Simulation summary

rev-vdW-DF2 predicts that GeMgSeTe in P-6m2 has a ρ_calc of 3.696 g/cc, an average distance from each atom to its closest neighbor of 2.662 Å, a lattice parameter a of 4.715 Å, a lattice parameter c of 14.17 Å and an average nearest-neighbor distance at the 4-coordinate Mg site of 2.744 Å.
HSE06@PBE predicts that BiSbS₃ in P2₁/m has a theoretical energy band gap of 0.94 eV.
GGA-PBE predicts that PdPt₂Ni₉ in Cmmm has a ρ_calc of 11.65 g/cc, an average distance from each atom to its closest neighbor of 2.576 Å, a lattice parameter a of 5.161 Å, a lattice constant b of 15.49 Å, a lattice parameter c of 3.655 Å and an average nearest-neighbor distance at the 12-coordinate Pd site of 2.584 Å.
rVV10 predicts that Ba₃Al₂In₂ in Immm (remark: doubtful: it includes the strain energy of another functional's geometry) has a ΔHf of -0.32 eV atom⁻¹.
GGA-PBE gives CoAuSi₂ in Pmn2₁ a ΔHf of -0.13 eV atom⁻¹.
r²SCAN predicts that CuAu-ordered GaSb₀.₅As₀.₅ in P4̄m2 (+2.25% biaxial strain parallel to (100), zero out-of-plane strain) has a lowest zone-centre optic mode frequency (negative when imaginary) of 70.63 1/cm.
GGA-PBEsol predicts that CoFe in Pm3̄m (remark: without LO-TO splitting) has a highest Γ-point phonon frequency of 250 1/cm.
HSE06@PBE predicts that Na2SiO3 in Cmc21 (+2% biaxial strain in the (010) plane, other dimensions held) has a theoretical energy band gap of 5.48 eV.
BLYP gives gamma′-Fe₄N a near-Fermi-level density of states (DOS, window half-width ≈ 0.2 eV) of 1.031 states/eV per atom, a spin polarization P close to the Fermi level of -61.64 % and a largest local spin magnetic moment μ_spin of 2.915 μ_B. Measurements on it find an ordered moment of 2.01 μB (γ', for Fe, Fe(II) face-centre site, neutron or hyperfine field).
GGA-PBEsol predicts that MgCdZn4O6 in P2/m (+1.6% biaxial strain in the (001) plane) has a volume of 10.5 Å^3/atom.
GGA-PBEsol gives cubic perovskite YAlO3 in Pm-3m (remark: without LO-TO splitting) a highest Γ-point phonon frequency of 804 1/cm.
GGA-PBE gives SnWO₅ in Pm a ΔHf of -1.78 eV atom⁻¹.
DFT-LDA predicts that a 2D form of MoReS₄ (biaxially strained in plane by +1.5%) has a near-Fermi-level density of states (DOS, window half-width ≈ 0.2 eV) of 0.714 states/eV per atom.
DFT-LDA gives ordered PbS₀.₂₅Se₀.₇₅ in Pmm2 (initial symmetry Pmm2) a lowest zone-centre optic mode frequency (negative when imaginary) of 25.43 1/cm.
SCAN predicts that MgAl₂ in Fd3̄m ((001) biaxial strain, ε = +1.5%) has a volume of 18.8 Å^3/atom.
SevenNet-0 (machine-learned potential) gives K₃LaI₆ in Fm3̄m a ΔHf of -1.56 eV atom⁻¹.
PET-OMAD-S (machine-learned potential) gives TiMoS₃Se in P3m1 (remark: doubtful: it includes the strain energy of another functional's geometry) a ΔHf of -1.03 eV atom⁻¹.
r²SCAN gives ordered MgS₀.₅Te₀.₅ in P3m1 (remark: without LO-TO splitting) a highest Γ-point phonon frequency of 350 1/cm.
WC gives rock-salt AgBr (+1% biaxial strain parallel to (111), zero out-of-plane strain) an electron effective mass of 0.18 m0. When unstrained AgBr (Fm-3m) is measured, the electron mass is 0.289 m_e (polaron mass, cyclotron resonance).
HSE06@PBE predicts that SnO in Pmn2₁ has a theoretical energy band gap of 2.16 eV. When SnO (P4/nmm) is measured, the band gap is 0.7 eV.
GGA-PBE predicts that CoNiSn₂ in Pnnm has a ΔHf of -0.13 eV atom⁻¹.
MACE-MPA-0 (machine-learned potential) gives Zn₃SSeTe in Cm (-1.6% [010] uniaxial strain) a strain energy per atom of 1.327 meV/atom and an applied uniaxial stress (σ > 0 for tension) of -1.101 GPa.
SevenNet-l3i5 (machine-learned potential) predicts that PbFe₂TiO₆ in R3 ((0001) biaxial strain, ε = -0.5%) has a volume of 11.9 Å^3/atom.
PET-OMAD-S (machine-learned potential) predicts that cubic K₃Sb in Fm3̄m (at 4 GPa) has a lowest zone-centre optic mode frequency (negative when imaginary) of 93.09 1/cm.
MACE-MPA-0 (machine-learned potential) predicts that Mg6CdZnO8 in C2/m (+0.75% uniaxial strain along [100]) has a volume of 10.3 Å^3/atom.
PET-MAD-S 1.6 (machine-learned potential) predicts that hexagonal WN in P6̄m2 ((0001) biaxial strain, ε = -1%) has a lowest zone-centre optic mode frequency (negative when imaginary) of 402.5 1/cm.
PET-OMAD-S (machine-learned potential) predicts that GeBiSb₃S₇ in P3m1 (remark: doubtful: it includes the strain energy of another functional's geometry) has a ΔHf of -0.28 eV atom⁻¹.
GW (G₀W₀@PBEsol) gives ordered W₀.₅Mo₀.₅SSe in P3m1 (+2% [112̄0] uniaxial strain) a theoretical energy band gap of 1.12 eV. In experiments on W0.5Mo0.5SSe (alloy, P63/mmc), the optical gap is 1.74 eV (nanostructure, UV-Vis absorbance).
GGA-PBE predicts that MnGa in P2₁3 has a near-Fermi-level density of states (DOS, window half-width ≈ 0.2 eV) of 0.872 states/eV per atom, a spin polarization P close to the Fermi level of -27.11 % and a largest local spin magnetic moment μ_spin of 2.789 μ_B.
GGA-PBEsol predicts that GaAlS₃ in Imma has a ΔHf of -0.72 eV atom⁻¹.
GGA-PBEsol gives Sc4HfZrO10 in Amm2 (-0.5% biaxial strain in the (001) plane) a volume of 13.2 Å^3/atom.
GGA-PBEsol predicts that MnS in R3̄m ((0001) biaxial strain, ε = -2.4%) has a magnetic moment per atom of 0.00 Bohr magnetons per atom.